Calculated properties

Compound & Space group & Functional & Volume [Å³ per atom] & lab value \\
\hline
manganochromite (MnCr$_2$O$_4$) & - & r2SCAN+U & 10.8 & volume 10.72 Å³/atom (diffraction) \\
Ag$_{16}$Sn$_7$MoSe$_8$S$_{15}$Cl & P1, no. 1 & r2SCAN+rVV10 & 24.8 & - \\
Na$_2$PbS$_2$ & C2/c, no. 15 & r2SCAN & 25.0 & - \\
Cu$_4$Zr$_6$N$_6$Se$_5$ & R$\bar{3}$m, no. 166 & r2SCAN & 15.4 & - \\